Benchmark for TmRhSn (P-62m)

Volume. In the lab it is 20.17 Å³/atom (diffraction). Calculations give 20.22 Å³/atom with DFT-r2SCAN and 20.67 Å³/atom with DFT-PBE.